Computed values

Q: What does PET-OMAD-S (machine-learned potential) give for rock-salt SiC (space group Fm-3m)?
A: The volume is 8 Å³ per atom.
Experiment gives SiC (R3m) a volume of 10.35 Å³/atom (diffraction).

Q: What does rev-vdW-DF2 give for B2NAs (space group P-6m2) (remark: doubtful)?
A: The lattice constant c is 6.715 Å.

Task: estimate the PET-OMat-S (machine-learned potential) result for Hf4S5Se2Te (space group Cm).
Answer: bulk modulus 42 GPa

Task: estimate the r²SCAN result for V2MnNi (space group P4/mmm).
Answer: density of states within about 0.2 eV of the Fermi level 1.222 states/eV per atom and mean Fermi velocity 2.454 10⁵ m/s

Q: What does PBEsol give for LaYAl2O6 (space group Imm2)?
A: The lattice constant a is 5.284 Å, the lattice constant b is 7.464 Å, the lattice constant c is 5.310 Å, the density is 5.990 g/cm³, the mean distance to the nearest neighbour is 1.979 Å and the shortest distance from Al to its first shell of neighbours is 1.891 Å.

Task: estimate the SCAN result for Ta2Sb (space group P6_3/mmc).
Answer: formation energy 0.2 eV per atom

Task: estimate the PBEsol result for AlBNAs (space group R3m) (-2.25% (0001) biaxial strain).
Answer: strain normal to the (0001) plane 0.740 %

Q: What does PBEsol give for MnFeCo (space group I4mm)?
A: The magnetic moment is 0.0 μB per atom.

Q: What does WC give for ordered W0.75Mo0.25O3 (space group Pmm2) (-2.4% (001) biaxial strain)?
A: The energy relative to the unstrained cell is 21.76 meV/atom and the mean in-plane stress, positive in tension is -9.988 GPa.

Task: estimate the PBE result for YGa2AlO6 (space group Cm).
Answer: theoretical smallest direct gap 3.046 eV

Task: estimate the PBEsol result for AsTe2I (space group Pmma).
Answer: density 6.099 g/cm³, mean distance to the nearest neighbour 2.818 Å, lattice constant a 11.20 Å, lattice constant b 4.001 Å, lattice constant c 5.554 Å and mean distance from the As site to its 4 nearest neighbours 2.900 Å

Task: estimate the PBEsol result for CsCl-type RuTi.
Answer: density of states within about 0.2 eV of the Fermi level 0.253 states/eV per atom and mean Fermi velocity 7.108 10⁵ m/s

Q: What does r²SCAN give for Ga3AsSb2 (space group Imm2) (on the lattice of In3AsSb2) (remark: without LO-TO splitting)?
A: The highest zone-center phonon is 189 cm⁻¹.

Task: estimate the PBEsol result for Ge2HfN4 (space group Cc).
Answer: elastic Debye temperature 503.3 K

Q: What does GW (G₀W₀@PBEsol) give for ZrO2 (space group Pca2_1)?
A: The theoretical smallest direct gap is 5.544 eV.
In experiments on ZrO2 (monoclinic, P21/c), the smallest direct gap is 5.3 eV (electron energy loss spectroscopy).

Q: What does vdW-DF-cx give for a two-dimensional crystal of ordered WS1.5Se0.5 (εxx = +4%, other strain components zero, x ∥ shortest lattice vector) (remark: doubtful)?
A: The ionization energy is 5.5 eV.

Q: What does MACE-MPA-0 (machine-learned potential) give for rock-salt YSb (keeping the YBi lattice)?
A: The bulk modulus is 46 GPa.
In the lab, YSb (Fm-3m) shows a bulk modulus of 58 GPa (synchrotron powder X-ray diffraction under pressure).

Q: What does PBEsol give for Hf6CO (space group P312)?
A: The theoretical band gap is 0.0 eV.

Task: estimate the PET-MAD-S 1.6 (machine-learned potential) result for GeSiAs2O (space group Cc) (-2.4% (100) biaxial strain).
Answer: volume 20 Å³ per atom

Q: What does PET-MAD-S 1.6 (machine-learned potential) give for HfNb3N4 (space group Pmm2)?
A: The bulk modulus is 234 GPa.

Q: What does PET-OMat-S (machine-learned potential) give for Ti2Nb3CrN6 (space group P3m1) (remark: without LO-TO splitting)?
A: The highest zone-center phonon is 558 cm⁻¹.

Q: What does r²SCAN give for Bi3InGa2N6 (space group P3m1)?
A: The formation energy is 0.3 eV per atom.

Q: What does PBEsol give for In4AlP3As2 (space group R3m)?
A: The volume is 25 Å³ per atom.

Task: estimate the AM05 result for Ta2O5 (space group I4/mmm) (at 10 GPa).
Answer: theoretical smallest direct gap 1.795 eV
As measured, Ta2O5 (Amm2) at ambient pressure has a band gap of 4.0 eV (powder, diffuse reflectance).